Calculated properties

NiAs-type ScTe (P63/mmc) (under +1% of biaxial strain in the (0001) plane) was studied in DFT (PBEsol), where its lattice constant a equals 4.083 Å and its lattice constant c equals 6.861 Å. Measurements on unstrained ScTe (NiAs type, P63/mmc) find a = 4.12, c = 6.748 Å (298 K).

Within DFT (PBEsol), Ga2NP (Pmn21) is found to have a lattice constant a of 3.482 Å, a lattice constant b of 6.156 Å, a lattice constant c of 5.698 Å, a density of 5.014 g/cm³, a mean distance to the nearest neighbour of 2.055 Å and a shortest distance between two atoms of 1.961 Å.

bcc tantalum metal was studied in DFT (PBEsol), where its lattice constant a equals 3.279 Å. Experiment gives Ta (Im-3m) a = 3.303 Å (body-centered cubic, 293 K).

Within DFT (PBEsol), SiGe2N4 (P21/m) is found to have a lattice constant a of 7.879 Å, a lattice constant b of 3.022 Å, a lattice constant c of 7.911 Å, a density of 4.650 g/cm³, a mean distance to the nearest neighbour of 1.777 Å and a β of the conventional cell of 119.6 °.

Within DFT (PBE), Pd substituting for Pt (6-fold site) in RbKPt4Se6 (R3m) (1 in 8) is found to have a lattice constant a of 7.545 Å, a lattice constant c of 20.21 Å, a mean distance from the doped site to its 6 nearest neighbours of 2.555 Å and a change in volume per atom of -0.057 %.

In3PAs2 (Imm2) was studied in DFT (PBEsol), where its lattice constant a equals 4.250 Å, its lattice constant b equals 12.75 Å, its lattice constant c equals 6.003 Å, its density equals 5.364 g/cm³, its mean distance to the nearest neighbour equals 2.574 Å and its shortest distance between two atoms equals 2.546 Å.

Sr2InPO6 (Fm-3m) was studied in DFT (PBEsol), where its lattice constant a equals 7.698 Å, its density equals 6.073 g/cm³, its mean distance to the nearest neighbour equals 1.968 Å and its shortest distance between two atoms equals 1.728 Å.

Within DFT (PBE), Ga3Al2As4Sb (Imm2) is found to have a lattice constant a of 4.131 Å, a lattice constant b of 4.134 Å, a lattice constant c of 29.10 Å, a density of 4.574 g/cm³, a mean distance to the nearest neighbour of 2.513 Å and a shortest distance between two atoms of 2.493 Å.

ordered Bi2Se1.5Te1.5 (Cm) was studied in r²SCAN+D3(BJ), where its lattice constant a equals 7.384 Å, its lattice constant b equals 4.262 Å and its lattice constant c equals 20.41 Å.

Within DFT (PBEsol), Nb substituting for Mo in Ti3MoSi4 (Pmmm) (1 in every 4, with -1.5% equibiaxial strain parallel to (010) in the ordered crystal's frame) is found to have a lattice constant a of 3.440 Å, a lattice constant b of 4.412 Å, a lattice constant c of 7.399 Å, a mean distance from the doped site to its 12 nearest neighbours of 2.758 Å and a change in volume per atom of 0.266 %.

Within r2SCAN meta-GGA, Cd2PI (P3m1) is found to have a lattice constant a of 4.387 Å, a lattice constant c of 7.726 Å, a density of 4.934 g/cm³, a mean distance to the nearest neighbour of 2.611 Å and a shortest distance between two atoms of 2.449 Å.

Ti substituting for Ta in tantala (Cmmm) (substituted fraction x = 1/8) was studied in DFT (PBE), where its lattice constant a equals 3.867 Å, its lattice constant b equals 13.08 Å, its lattice constant c equals 3.897 Å, its mean distance from the doped site to its 6 nearest neighbours equals 2.004 Å and its change in volume per atom equals -0.462 %.

Within r2SCAN meta-GGA, Cd substituting for Al (next to 12 Al) in CuAl3 (P4/mmm) (1 in 24) is found to have a lattice constant a of 2.787 Å, a lattice constant c of 7.624 Å, a mean distance from the doped site to its 12 nearest neighbours of 2.901 Å and a change in volume per atom of 1.480 %.

Cl substituting for O in CsBe2BO3F2 (R32) (substituted fraction x = 1/12) was studied in r2SCAN meta-GGA, where its lattice constant a equals 4.554 Å, its lattice constant c equals 21.18 Å, its mean distance from the doped site to its nearest neighbour equals 1.793 Å and its change in volume per atom equals 3.229 %.

Within DFT (PBEsol), Nb substituting for Ti in anatase (titania) (substituted fraction x = 1/10) is found to have a lattice constant a of 3.801 Å, a lattice constant c of 9.544 Å, a mean distance from the doped site to its 6 nearest neighbours of 1.973 Å and a change in volume per atom of 1.260 %.

hexaindium heptasulfide (P21/m) was studied in DFT (PBEsol), where its lattice constant a equals 9.054 Å, its lattice constant b equals 3.875 Å, its lattice constant c equals 17.09 Å, its density equals 5.169 g/cm³, its mean distance to the nearest neighbour equals 2.600 Å and its β of the conventional cell equals 101.8 °. As measured, it has a = 9.088 Å (on the paper's own axes).